Computed values

Within LDA, Ga₂AlAs₃ (112̄0) in P3m1 (6.0 Å thick layer) is found to have an electron affinity χ of 4.97 eV.

Ti2Ta2NbVSi12 in C2 was studied in PET-MAD-S 1.6 (machine-learned potential), where its G_Hill equals 135.6 GPa, its modulus of elasticity (Hill average) equals 314.7 GPa, its maximum phonon frequency at Γ (simulation cell) equals 397.3 1/cm, its energy of mixing ΔE_mix (reference states: TiTaVSi₆ and TiTaNbSi₆, both in space group P2) equals 2.545 meV atom⁻¹, its Poisson's ratio (Voigt–Reuss–Hill average) equals 0.161 and its longitudinal sound velocity v_l (polycrystalline) equals 7.327 km s⁻¹.

A Cl(S) center in a sheet of molybdenum disulphide (1 out of 24) was studied in r2SCAN, where its energy of substitution equals 1.16 eV.

Pb₅SnO₆ in Pm was studied in rVV10, where its lattice parameter along the a axis equals 6.392 Å, its lattice parameter b equals 4.106 Å, its c equals 9.401 Å, its density equals 8.470 g/cm3, its mean nearest-neighbour distance equals 2.297 Å and its β (conventional cell) equals 96.41 °.

Within HSE06, a 2D sheet of Hf₂S₂TeSe (remark: doubtful: it includes the strain energy of another functional's geometry) is found to have a mixing energy relative to isostructural HfSSe and HfSTe sheets of 0.357 meV atom⁻¹.

Within PET-OMat-S+D3(BJ) (machine-learned potential), InBr3 in C2/m is found to have a volume of 31.5 Å^3/atom. As measured, it has a volume of 30.33 Å³/atom (diffraction).

cobalt digermanide in P3̄m1 was studied in AM05 (remark: doubtful: it includes the strain energy of another functional's geometry), where its enthalpy of formation equals -0.04 eV/atom.

Within PBE, TiW in P21/m is found to have an enthalpy of formation of -0.02 eV/atom.

Within PBEsol, HfSnSiGeO₈ in Cm is found to have an electron band mass of 0.39 mₑ.

Within PBEsol, Nb₃V₃As₂ in R32 is found to have a volume of 14.7 Å^3/atom.

Within r2SCAN, Sr₂H₃I (112̄0) in P3̄m1 (4.2 Å thick layer) is found to have an electron affinity χ of 1.24 eV.

A La(Y) center in cubic Laves phase YRh₂ (25% La doping) was studied in PBEsol, where its lattice parameter along the a axis equals 7.480 Å, its mean distance between the dopant and its 16 nearest neighbours equals 3.151 Å and its ΔV_atom/V_atom equals 1.568 %.

A 2D sheet of HfSSe in P3m1 (3L) was studied in LDA (remark: doubtful), where its VBM depth below vacuum equals 5.70 eV.

Within PBEsol, CuBiSCl₂ in Cmcm is found to have a theoretical largest energy gap near the Fermi level of 0.632 eV and a theoretical highest occupied to lowest unoccupied eigenvalue gap of 0.632 eV. In the lab, it shows a band gap of 1.44 eV (polycrystal, optical transmission).

Cd2SeSO8 in Pm was studied in PBE, where its volume equals 13.8 Å^3/atom.

PtPdZn₂ in Pmmm was studied in PET-MAD-S 1.6 (machine-learned potential) (remark: without LO-TO splitting), where its highest-frequency Γ mode without LO–TO splitting equals 206 1/cm.

Tl₂TiF₆ (112̄0) in P3̄m1 (5.9 Å thick layer) was studied in PBEsol+U, where its VBM depth below vacuum equals 7.44 eV.

Within PBE, Al3GaSb4 in P-43m is found to have a theoretical bandgap of 0.40 eV.

O substituting for N (next to 6 Zr) in Hf2Zr2CN3 in R3m (1 in 12) was studied in PBEsol, where its N(E) within ~0.4 eV of E_F equals 0.271 states/eV per atom.

CuPt-ordered InP₀.₅As₀.₅ (112̄0) in R3m (4.2 Å thick layer) was studied in HSE06, where its VBM depth below vacuum equals 5.62 eV.

ordered PbSe₀.₈Te₀.₂ in R3̄m was studied in PET-OMat-S (machine-learned potential), where its C44 equals 34.80 GPa, its Poisson's ratio (Voigt–Reuss–Hill average) equals 0.285, its longitudinal sound velocity v_l (polycrystalline) equals 3.025 km s⁻¹, its speed of sound (shear waves, polycrystal) equals 1.659 km s⁻¹ and its Debye characteristic temperature from elastic data equals 175.2 K.

An O(N) center (site 3 of 4) in GeSi₂N₄ in R3m (1 out of 16) was studied in MS2 (remark: doubtful: it includes the strain energy of another functional's geometry), where its energy of substitution equals -0.15 eV.

Within PET-OMat-S (machine-learned potential), CaPbTe₂ (112̄0) in R3̄m (4.5 Å thick layer) is found to have an E_surf of 0.26 J/m².

Within r2SCAN+D3(BJ), BiSb₃Se₆ in Cm is found to have an average spacing between adjacent layers of 9.689 Å.